DFT results

| Compound | Space group | System | Functional | Remark | Maximum site-projected spin moment [μB] | experiment |
|---|---|---|---|---|---|---|
| Ti4Cr3N7 | C2/m | constrained to the Zr4Cr3N7 lattice | HSE03 | doubtful | 3.086 | - |
| Mn2BiCl | P3m1 | - | PBEsol+U | - | 4.413 | - |
| MoCrO3F2 | P21/m | - | r²SCAN | - | 3.660 | - |
| vanadium(III) oxychloride | - | sheet, biaxially strained in plane by -1% | HSE | - | 1.879 | - |
| CsCo2Ta3O10 | P4/mmm | - | PBE+U | - | 2.740 | - |
| paraelectric hexagonal yttrium manganite | - | - | PW91 | - | 3.616 | YMnO3 (hexagonal, P63cm): ordered moment 2.9 μB (for Mn, 30 K, neutron powder diffraction) |
| Eu2YMn | Pnma | - | PBE+U | - | 6.830 | - |
| RuNiF6 | - | sheet | GGA-PBEsol | not the ground state | 1.711 | - |